PBE+U run on Ba3ScCoO6 in R-3c, no. 167 finished: volume per atom = 15 Å^3/atom
DFT-PBE run on MgZnO2 in P3m1 finished: volume per atom = 12 Å^3/atom
DFT-PBEsol run on TiNbS4 in Cmmm, no. 65 finished: volume per atom = 19 Å^3/atom
CHGNet 0.3.0 (machine-learned potential) run on wurtzite GaP finished: volume per atom = 21 Å^3/atom [measured: GaP (F-43m): volume 20.24 Å³/atom (diffraction)]
DFT (LDA) run on Mg2SiO4 in I4/mmm, no. 139 finished: volume per atom = 9 Å^3/atom [measured: Mg2SiO4 (Pnma): volume 10.37 Å³/atom (295 K, diffraction)]
DFT-PBEsol run on In3PSb2 in Imm2 finished: volume per atom = 31 Å^3/atom
DFT-r2SCAN run on W3MoO12 in Pmm2, -3% uniaxial strain along [010] finished: volume per atom = 14 Å^3/atom
DFT-PBEsol run on Pd4GeSi in Pmn21, no. 31 finished: volume per atom = 14 Å^3/atom
DFT-PBE run on Pb2InNbO6 in Amm2, -1% biaxial strain in the (100) plane finished: volume per atom = 15 Å^3/atom
r²SCAN+D3(BJ) run on B1 AgCl, at 4 GPa finished: volume per atom = 20 Å^3/atom [measured: AgCl (Fm-3m) at ambient pressure: volume 21.33 Å³/atom (diffraction)]
DFT-PBEsol run on Fe2CoPdB2 in Pma2, no. 28 finished: volume per atom = 9 Å^3/atom
DFT-PBEsol run on Cu3Ge in P-6m2, no. 187 finished: volume per atom = 13 Å^3/atom
rev-vdW-DF2 run on AlB7P8 in Pmm2 finished: volume per atom = 17 Å^3/atom
PBE+D3(BJ) run on VPtTe4 in P2/m, +0.75% uniaxial strain along [001] finished: volume per atom = 25 Å^3/atom
PET-OMAD-S+D3(BJ) (machine-learned potential) run on YAl5N6 in R32 finished: volume per atom = 11 Å^3/atom
DFT-r2SCAN run on Ti2Pt2GeSi in P-4m2, no. 115, +1.5% biaxial strain in the (001) plane finished: volume per atom = 17 Å^3/atom